First-principles data

Compound	Space group	Case	experimental value	Method	Remark	Result
nickel hafnium germanide (Ni₂HfGe₂)	#139	-	-	AM05	-	DOS within ~0.4 eV of EF 0.604 states/eV per atom
Nb4ZnC2P	P-6m2	-	-	r2SCAN+SOC	-	DOS within ~0.4 eV of EF 0.316 states/eV per atom
Ir-Pt-Cu-Al compound IrPt₂CuAl₈	#21	neutral missing platinum atom (VPt) (next to 8 Al and 2 Ir), periodic cell with 36 atoms	-	r2SCAN-L	-	DOS within ~0.4 eV of EF 0.404 states/eV per atom
Ti-Ir-Co compound TiIrCo₂	#123	hafnium incorporated on the titanium sublattice (HfTi), sublattice concentration 1/8	-	LDA	-	DOS within ~0.4 eV of EF 1.244 states/eV per atom
Nb-Ir-Cu compound NbIrCu₄	#216	neutral copper on the iridium site (CuIr), periodic cell with 24 atoms	-	r2SCAN	-	DOS within ~0.4 eV of EF 0.415 states/eV per atom
Y-Sc-Al compound YScAl₄	#216	zirconium incorporated on the scandium sublattice (ZrSc), sublattice concentration 1/8	-	AM05	-	DOS within ~0.4 eV of EF 0.547 states/eV per atom
molybdenum aluminum carbide (Mo₂AlC)	#160	tantalum incorporated on the molybdenum sublattice (TaMo) (site 2 of 2), sublattice concentration 1/14	-	r2SCAN+rVV10	-	DOS within ~0.4 eV of EF 0.544 states/eV per atom
scandium nickel gallium silicide (Sc₄Ni₄GaSi₃)	#10	-	-	r2SCAN	-	DOS within ~0.4 eV of EF 0.640 states/eV per atom; ΔE_mix vs. Imma ScNiGa and Imma ScNiSi 4.071 meV/atom
Nb-V-W compound NbV₂W₉	#71	-	-	r2SCAN+SOC	doubtful: the average over energy may be far from the value at the Fermi level itself, and can even change the other way	DOS within ~0.4 eV of EF 0.418 states/eV per atom
Mg2HfPb	P4/mmm	-	-	LAK	-	DOS within ~0.4 eV of EF 0.431 states/eV per atom
magnesium titanium oxide (MgTi₂O₄)	#141	cadmium incorporated on the titanium sublattice (CdTi), sublattice concentration 1/8	-	PBEsol	-	DOS within ~0.4 eV of EF 0.486 states/eV per atom; spin polarisation in the vicinity of the Fermi level 5.11 %; total magnetization of the cell 0.757 μB; largest local magnetic moment (spin contribution) 0.139 μB
chromium tantalum niobium carbide (CrTa₂NbC₄)	#160	-	-	HSE06	-	DOS within ~0.4 eV of EF 0.233 states/eV per atom; spin polarisation in the vicinity of the Fermi level -8.64 %; largest local magnetic moment (spin contribution) 2.474 μB
Zr-In-Al compound Zr₂InAl	#139	-	-	HSEsol	-	DOS within ~0.4 eV of EF 0.503 states/eV per atom
Sr-Mg-Zn compound SrMg₆Zn₄	#187	calcium incorporated on the magnesium sublattice (CaMg) (12-fold site), sublattice concentration 1/18	-	r2SCAN+SOC	-	DOS within ~0.4 eV of EF 0.377 states/eV per atom
L12 Co₃Ta	#221	gold incorporated on the tantalum sublattice (AuTa), sublattice concentration 1/8	-	PBEsol	-	DOS within ~0.4 eV of EF 1.162 states/eV per atom; spin polarisation in the vicinity of the Fermi level -35.62 %; total magnetization of the cell 15.96 μB; largest local magnetic moment (spin contribution) 0.896 μB
pyrochlore Mo₂Y₂O₇	-	bromine incorporated on the oxygen sublattice (BrO) (next to 4 Y), sublattice concentration 1/28	-	r2SCAN	-	DOS within ~0.4 eV of EF 0.209 states/eV per atom; spin polarisation in the vicinity of the Fermi level 99.96 %; total magnetization of the cell 17 μB; largest local magnetic moment (spin contribution) 1.471 μB
Mg3RhPd2Ga3	P-62m	-	-	r2SCAN+SOC	-	DOS within ~0.4 eV of EF 0.390 states/eV per atom
rock salt scandium phosphide	-	selenium incorporated on the phosphorus sublattice (SeP), sublattice concentration 1/27	-	r2SCAN	-	DOS within ~0.4 eV of EF 0.117 states/eV per atom
W-Ru-Al compound W₂RuAl₅	#123	germanium incorporated on the aluminum sublattice (GeAl) (next to 8 Al and 4 W), sublattice concentration 1/20	-	r2SCAN+SOC	-	DOS within ~0.4 eV of EF 0.540 states/eV per atom
Pd₄Sr₂GeAs₃	#115	-	-	HSE06	-	DOS within ~0.4 eV of EF 0.412 states/eV per atom
MgScNiCu	F-43m	-	-	r2SCAN	-	DOS within ~0.4 eV of EF 0.625 states/eV per atom
yttrium rhodium tin silicide (Y₃Rh₉Sn₃Si₂)	#189	scandium incorporated on the yttrium sublattice (ScY), sublattice concentration 1/6	-	MS-B86bl	-	DOS within ~0.4 eV of EF 0.286 states/eV per atom
strontium iridium gold carbide (Sr₂IrAuC)	#123	phosphorus incorporated on the carbon sublattice (PC), sublattice concentration 1/6	-	PBEsol	-	DOS within ~0.4 eV of EF 0.355 states/eV per atom
Bi₃Se₃O	#176	neutral missing bismuth atom (VBi), periodic cell with 28 atoms	-	r2SCAN+SOC	doubtful	DOS within ~0.4 eV of EF 0.197 states/eV per atom
L12 titanium trialuminide	-	gallium incorporated on the aluminum sublattice (GaAl), sublattice concentration 1/48	-	r2SCAN+SOC	-	DOS within ~0.4 eV of EF 0.501 states/eV per atom
3R-silver nickelate	#166	-	AgNiO2 (2H hexagonal, charge-ordered sqrt3 x sqrt3 cell, P6322): ordered moment = 1.522 μB (for Ni, 4 K, neutron powder diffraction)	PBEsol	doubtful: it relaxed to a cell whose proportions differ from the given one's by over 8%	DOS within ~0.4 eV of EF 0.547 states/eV per atom; spin polarisation in the vicinity of the Fermi level 49.35 %; largest local magnetic moment (spin contribution) 0.567 μB
YbRh2	Fd-3m	-	-	LDA	4f moments left out	DOS within ~0.4 eV of EF 1.076 states/eV per atom; largest local magnetic moment (spin contribution) 0.000 μB
Ba-Sr-Mg compound BaSr₂Mg	#12	-	-	HSE06	-	DOS within ~0.4 eV of EF 0.966 states/eV per atom
lanthanum copper gallium germanide (La₂Cu₃GaGe₄)	#115	neutral gallium on the germanium site (GaGe) (site 3 of 3), periodic cell with 30 atoms	-	r2SCAN+D3(BJ)	-	DOS within ~0.4 eV of EF 0.263 states/eV per atom
MgHg2Hf3Ti3Ag3	Cmm2	-	-	r2SCAN	-	DOS within ~0.4 eV of EF 0.566 states/eV per atom; Voigt–Reuss–Hill shear modulus 46.18 GPa; Hill-averaged Young's modulus 120.7 GPa; largest normal-mode wavenumber at the simulation cell's Brillouin-zone center 254.7 cm-1; ΔE_mix vs. P4mm MgHfTiAg and P4mm HgHfTiAg -21.54 meV/atom; Voigt-Reuss-Hill Poisson ratio ν_VRH 0.306
beta-molybdenum diboride	-	rhenium incorporated on the molybdenum sublattice (ReMo), sublattice concentration 1/8	-	HSE06	-	DOS within ~0.4 eV of EF 0.221 states/eV per atom
Ag-Cu compound AgCu₆	#139	gold incorporated on the silver sublattice (AuAg), sublattice concentration 1/5	-	HSE06	-	DOS within ~0.4 eV of EF 0.229 states/eV per atom